Simulation summary

r2SCAN predicts that Pb<sub>2</sub>K<sub>2</sub>O<sub>3</sub> (I2<sub>1</sub>3, cubic) has a band gap E<sub>g</sub> neglecting spin-orbit coupling (r2SCAN) of 1.99 eV. r2SCAN gives Mg<sub>8</sub>B<sub>5</sub>N<sub>10</sub>I (Imma, orthorhombic) a band gap E<sub>g</sub> neglecting spin-orbit coupling (r2SCAN) of 3.18 eV. r2SCAN predicts that Rb2KBi2Cl9 (P321) has a band gap E<sub>g</sub> neglecting spin-orbit coupling (r2SCAN) of 3.65 eV. r2SCAN gives RbYbBr3 (Pnma) a band gap E<sub>g</sub> neglecting spin-orbit coupling (r2SCAN) of 0.95 eV. Experiment gives As2Se2S (amorphous) an optical gap of 1.62 eV (298 K, glass; edge at 15% transmission, 0.178 cm thick (absorption about 8 cm-1), optical transmission). r2SCAN predicts that As<sub>2</sub>Se<sub>2</sub>S (R3m, rhombohedral) has a band gap E<sub>g</sub> neglecting spin-orbit coupling (r2SCAN) of 0.81 eV. r2SCAN gives Hf2N2Se (P-3m1) a band gap E<sub>g</sub> neglecting spin-orbit coupling (r2SCAN) of 0.94 eV. r2SCAN predicts that Sr<sub>3</sub>Te<sub>2</sub>Se (P-3m1, trigonal) has a band gap E<sub>g</sub> neglecting spin-orbit coupling (r2SCAN) of 2.13 eV. r2SCAN predicts that Cd<sub>3</sub>Te<sub>2</sub>Se (Cc, monoclinic) has a band gap E<sub>g</sub> neglecting spin-orbit coupling (r2SCAN) of 1.09 eV. r2SCAN gives C<sub>9</sub>H<sub>9</sub>F<sub>3</sub>N<sub>2</sub>O<sub>3</sub>S (P2<sub>1</sub>, monoclinic) a band gap E<sub>g</sub> neglecting spin-orbit coupling (r2SCAN) of 3.62 eV. r2SCAN gives La<sub>2</sub>NCl<sub>2</sub>F (Ibam, orthorhombic) a band gap E<sub>g</sub> neglecting spin-orbit coupling (r2SCAN) of 2.99 eV. r2SCAN predicts that C<sub>10</sub>H<sub>8</sub>CdCl<sub>2</sub>I<sub>2</sub>N<sub>2</sub> (P2<sub>1</sub>/c, monoclinic) has a band gap E<sub>g</sub> neglecting spin-orbit coupling (r2SCAN) of 2.82 eV. r2SCAN predicts that TlSbO<sub>3</sub> (P6<sub>3</sub>22, hexagonal) has a band gap E<sub>g</sub> neglecting spin-orbit coupling (r2SCAN) of 2.76 eV. r2SCAN predicts that ScInO3 (P63/mmc) has a band gap E<sub>g</sub> neglecting spin-orbit coupling (r2SCAN) of 2.96 eV. Experimentally, ZnCdSe2 (alloy, F-43m) has a band gap of 2.1 eV (experimental value quoted from Adachi's 2009 compilation). r2SCAN gives ZnCdSe<sub>2</sub> (Cm, monoclinic) a band gap E<sub>g</sub> neglecting spin-orbit coupling (r2SCAN) of 1.36 eV. r2SCAN predicts that C<sub>13</sub>H<sub>9</sub>NO<sub>2</sub> (P2<sub>1</sub>, monoclinic) has a band gap E<sub>g</sub> neglecting spin-orbit coupling (r2SCAN) of 2.95 eV. r2SCAN gives CuAg<sub>3</sub>Se<sub>2</sub> (Ibam, orthorhombic) a band gap E<sub>g</sub> neglecting spin-orbit coupling (r2SCAN) of 0.55 eV.